Calculated properties

selenium(IV) chloride (C2/c); DFT (PBE) (remark: it relaxed far from the starting structure); unit-cell parameter a 18.210 angstrom; length of lattice vector b 10.207 angstrom; lattice constant c 17.043 angstrom; lattice parameter β 114.32 deg
D022 titanium trialuminide; r²SCAN+D3; unit-cell parameter a 3.801 angstrom; lattice constant c 8.508 angstrom; vs experimental value: a = 3.85, c = 8.59 Å (D0_22)
Cr2N (P-31m); LAK; unit-cell parameter a 4.952 angstrom; lattice constant c 4.604 angstrom; vs experimental value: a = 4.805, c = 4.479 Å (hexagonal, 298 K)
PbVO₂(SeO₃)F (Pbca); BLYP; unit-cell parameter a 8.430 angstrom; length of lattice vector b 13.509 angstrom; lattice constant c 10.182 angstrom; vs experimental value: a = 8.147, b = 13.026, c = 9.812 Å (293 K, diffraction, on the paper's own axes)
CsLu₇Se₁₁ (Cmce); HSE06+D3; unit-cell parameter a 15.702 angstrom; length of lattice vector b 13.717 angstrom; lattice constant c 19.290 angstrom; vs experimental value: a = 15.849, b = 13.858, c = 19.509 Å (293 K, diffraction, on the paper's own axes)
A15 V₃Ir (Pm-3n); DFT (PBE); unit-cell parameter a 4.782 angstrom; vs experimental value: a = 4.79 Å (A15)
B2 RhGa (Pm-3m); revPBE; unit-cell parameter a 3.052 angstrom; vs experimental value: a = 3.003 Å (diffraction)
CdI2-type manganous iodide; LAK; unit-cell parameter a 4.230 angstrom; lattice constant c 7.000 angstrom; vs experimental value: a = 4.16 Å
UAs2 (P4/nmm); BEEF-vdW; unit-cell parameter a 4.014 angstrom; lattice constant c 8.232 angstrom; vs experimental value: a = 3.962, c = 8.134 Å
defect stannite HgIn₂Te₄; DFT (r2SCAN); unit-cell parameter a 6.269 angstrom; lattice constant c 12.834 angstrom; vs experimental value: a = 6.186, c = 12.37 Å (defect stannite)
zinc-blende manganous sulfide; r²SCAN0; unit-cell parameter a 5.626 angstrom; vs experimental value: a = 5.6 Å (sphalerite, 298 K)
orthorhombic perovskite samarium ferrite; PBE+U; unit-cell parameter a 5.691 angstrom; length of lattice vector b 7.785 angstrom; lattice constant c 5.422 angstrom; vs experimental value: a = 5.402, b = 5.591, c = 7.711 Å (orthorhombic perovskite, 300 K, Pbnm setting, powder XRD, on the paper's own axes)
La2Zr2O7 (Fd-3m); PBE+D3; unit-cell parameter a 10.794 angstrom; vs experimental value: a = 10.808 Å (diffraction)
Ti₅Ge₃ (P6₃/mcm); OFR2; unit-cell parameter a 7.510 angstrom; lattice constant c 5.165 angstrom; vs experimental value: a = 7.537, c = 5.223 Å (Mn5Si3 type, X-ray diffraction)
CaCu5-type lanthanum pentanickel (P6/mmm); r²SCAN+rVV10; unit-cell parameter a 4.939 angstrom; lattice constant c 3.924 angstrom; vs experimental value: a = 5.017, c = 3.987 Å (quoted from Buschow and van Mal)
Ti2GeC MAX phase (P63/mmc); RPBE; unit-cell parameter a 3.109 angstrom; lattice constant c 13.120 angstrom; vs experimental value: a = 3.07, c = 12.93 Å (MAX phase)
2H-tungsten(IV) selenide (P6₃/mmc); MS2; unit-cell parameter a 3.279 angstrom; lattice constant c 13.979 angstrom; vs experimental value: a = 3.282, c = 12.937 Å (2H)
KEuGeS₄ (P2₁); B3LYP; unit-cell parameter a 6.778 angstrom; length of lattice vector b 6.913 angstrom; lattice constant c 8.813 angstrom; lattice parameter β 106.17 deg
Cs3Sb2Br9 (P-3m1); hybrid DFT (HSE06); unit-cell parameter a 8.104 angstrom; lattice constant c 9.871 angstrom; vs experimental value: a = 7.902, c = 9.712 Å (layered vacancy-ordered perovskite, 300 K, powder XRD)
ceria (ceric oxide); PBE0; unit-cell parameter a 5.396 angstrom; vs experimental value: a = 5.411 Å (fluorite, powder, after six TPR/OSC redox cycles, XRD)
Ba₅(BO₃)₃F (Pnma); r²SCAN0; unit-cell parameter a 7.610 angstrom; length of lattice vector b 14.787 angstrom; lattice constant c 10.265 angstrom; vs experimental value: a = 7.608, b = 14.83, c = 10.287 Å (orthorhombic, Sr5(BO3)3F type, Pnma setting, X-ray diffraction, on the paper's own axes)
cubic cobalt diselenide (Pa-3); vdW-DF3-opt2; unit-cell parameter a 5.790 angstrom; vs experimental value: a = 5.866 Å (pyrite)
cubic cadmium difluoride; hybrid DFT (HSE06); unit-cell parameter a 5.416 angstrom; vs experimental value: a = 5.39 Å (cF12)
KEuSiS₄ (P2₁); r²SCAN0; unit-cell parameter a 6.495 angstrom; length of lattice vector b 6.653 angstrom; lattice constant c 8.596 angstrom; lattice parameter β 107.17 deg